Simulation summary

Within SevenNet-0 (machine-learned potential), tetragonal strontium hafnium zirconium oxide Sr3HfZr2O9 (P4/mmm) (remark: without LO-TO splitting) is found to have an ω_max(Γ) of 783 1/cm.
rock-salt SiC (Fm-3m) (+1% biaxial strain in the (001) plane) was studied in DFT (PBEsol) (remark: without LO-TO splitting), where its ω_max(Γ) equals 478 1/cm. Experimentally, unstrained SiC (3-layer polytype, F-43m) has a highest zone-centre phonon of 795 cm⁻¹ (Raman).
Within CHGNet 0.3.0 (machine-learned potential), trigonal Ti3CN2 (P-3m1) (+1.5% equibiaxial strain in (0001)) (remark: without LO-TO splitting) is found to have an ω_max(Γ) of 570 1/cm.
HgCdSTe (P3m1) (on the lattice of HgZnSTe) was studied in DFT (PBEsol) (remark: without LO-TO splitting), where its ω_max(Γ) equals 300 1/cm.
Within MACE-MPA-0 (machine-learned potential), Fe5Pd3Pt2 (R-3m) (remark: without LO-TO splitting) is found to have an ω_max(Γ) of 190 1/cm.
hexagonal close-packed Pd was studied in MACE-MPA-0 (machine-learned potential) (remark: without LO-TO splitting), where its ω_max(Γ) equals 193 1/cm.
Within DFT (PBEsol), orthorhombic FeTeSe (Pmn2_1) (uniaxial strain ∥ [010]: -0.75%) (remark: without LO-TO splitting) is found to have an ω_max(Γ) of 296 1/cm.
hexagonal-diamond Ge (P6_3/mmc) (+1% uniaxial deformation along [11-20], cell otherwise fixed) was studied in PET-MAD-S 1.6 (machine-learned potential) (remark: without LO-TO splitting), where its ω_max(Γ) equals 288 1/cm. When unstrained Ge (4-layer polytype, P63/mmc) is measured, the highest zone-centre phonon is 299 cm⁻¹ (powder, Raman).
Within DFT (PBEsol), tetragonal CsGeBrCl2 (P4/mmm) (remark: without LO-TO splitting) is found to have an ω_max(Γ) of 101 1/cm.
Within DFT-LDA, trigonal rubidium palladium carbide Rb2PdC2 (P-3m1) (at the lattice parameters of K2PdC2) (remark: without LO-TO splitting) is found to have an ω_max(Γ) of 1888 1/cm.
RhCd2 (P4/mmm) (+0.8% biaxial strain in the (001) plane) was studied in MACE-MPA-0 (machine-learned potential) (remark: without LO-TO splitting), where its ω_max(Γ) equals 188 1/cm.
Within DFT (PBE), zinc-blende ZnS (F-43m) (+1% uniaxial strain along [110], other dimensions held) (remark: without LO-TO splitting) is found to have an ω_max(Γ) of 258 1/cm. As measured, unstrained ZnS (F-43m) has a highest zone-centre phonon of 276.9 cm⁻¹ (inelastic neutron scattering at room temperature).
Within DFT (PBE), wurtzite MgTe (+2% equibiaxial strain in (0001)) (remark: without LO-TO splitting) is found to have an ω_max(Γ) of 245 1/cm.
Within EAM (force field), orthorhombic TaW3 intermetallic (Ama2) (remark: without LO-TO splitting) is found to have an ω_max(Γ) of 262 1/cm.
orthorhombic silver gold telluride AgAuTe (Cmcm) was studied in DFT (PBEsol) (remark: doubtful; without LO-TO splitting), where its ω_max(Γ) equals 191 1/cm.
monoclinic Au2In2SeS3 (C2) was studied in PET-MAD-S 1.6 (machine-learned potential) (remark: without LO-TO splitting), where its ω_max(Γ) equals 335 1/cm.
Within MACE-MPA-0 (machine-learned potential), CdB2HfO6 (R-3) (remark: without LO-TO splitting) is found to have an ω_max(Γ) of 1167 1/cm.
rhombohedral CsTlPtCl3Br3 (R3m) was studied in DFT-LDA (remark: without LO-TO splitting), where its ω_max(Γ) equals 327 1/cm.
Within MACE-MPA-0 (machine-learned potential), orthorhombic lead titanium hafnium oxide Pb2TiHfO6 (Pmm2) (remark: without LO-TO splitting) is found to have an ω_max(Γ) of 690 1/cm.
Within DFT (PBEsol), tetragonal sodium arsenide NaAs (P4/mmm) (remark: without LO-TO splitting) is found to have an ω_max(Γ) of 220 1/cm.
cubic CoRu intermetallic (Pm-3m) was studied in RPBE (remark: without LO-TO splitting), where its ω_max(Γ) equals 194 1/cm.
CdSiCS (P3m1) (-1% uniaxial strain along [0001]) was studied in DFT (PBEsol) (remark: without LO-TO splitting), where its ω_max(Γ) equals 645 1/cm.
Within PBE+D3(BJ), trigonal Zn2NCl (P3m1) ((0001) biaxial strain, ε∥ = +2%, ε⊥ = 0) (remark: without LO-TO splitting) is found to have an ω_max(Γ) of 585 1/cm.
hexagonal close-packed Rh was studied in PET-OMat-S (machine-learned potential) (remark: without LO-TO splitting), where its ω_max(Γ) equals 242 1/cm.